Calculated properties

ScInN2 in Cmmm, 1 + 1 superlattice
functional: GAM
conduction-band effective mass: 0.33 m0

CoIrAl2 in P4/mmm, 2 + 2 superlattice
functional: HSE06
mean density of states in a window of roughly ±0.4 eV centred on EF: 0.191 states/eV per atom
spin polarization around the Fermi energy: 24.09 %
highest spin magnetic moment among all atomic sites: 0.856 μB

Cs5KSbAs in P-6m2, 1 + 1 superlattice
functional: r2SCAN
cell volume per atom: 50.9 Å^3/atom

Cu3Sn in P63/mmc
functional: r2SCAN
cell volume per atom: 14.1 Å^3/atom
expt.: Cu3Sn (Cmcm): volume 14.29 Å³/atom (293 K, diffraction)

YLuLa6O2 in Pmma, 2 + 2 superlattice
functional: PBEsol
mean density of states in a window of roughly ±0.4 eV centred on EF: 0.945 states/eV per atom

Au4TiCu in Amm2, 1 + 1 superlattice
functional: PBEsol
net magnetic moment μ: 0.10 μB per atom

Mn2FeNi in Cmmm
functional: PET-OMat-S (machine-learned potential)
K0: 112 GPa

CoAuCuIn in P4_2/mmc
functional: HSE06
remark: not the ground state; doubtful
mean density of states in a window of roughly ±0.4 eV centred on EF: 0.385 states/eV per atom

Y2Ni2Cu2ZnCd in Pm, 1 + 1 superlattice
functional: SevenNet-0 (machine-learned potential)
K0: 74 GPa

Li2SiS3 in Cc
functional: SevenNet-0 (machine-learned potential)
K0: 28 GPa

VMnCr in Cmme, 2 + 2 superlattice
functional: r2SCAN
E_form: 0.10 eV atom⁻¹

TaAlSi in P2_1/m, 4 + 4 superlattice
functional: TM
mean density of states in a window of roughly ±0.4 eV centred on EF: 0.365 states/eV per atom

W2C in Pbcn
functional: HSE06
mean density of states in a window of roughly ±0.4 eV centred on EF: 0.375 states/eV per atom

CrMoGe2O4 in R-3m, 1 + 1 superlattice
functional: BEEF-vdW
net magnetic moment μ: 0.37 μB per atom

Pd2Pt2CoNi in P2_1/m, 2 + 2 superlattice
functional: HSE06
mean density of states in a window of roughly ±0.4 eV centred on EF: 0.342 states/eV per atom
spin polarization around the Fermi energy: -21.60 %
highest spin magnetic moment among all atomic sites: 2.414 μB

FeAuGa2 in Pmma
functional: PET-OMat-S (machine-learned potential)
E_form: -0.08 eV atom⁻¹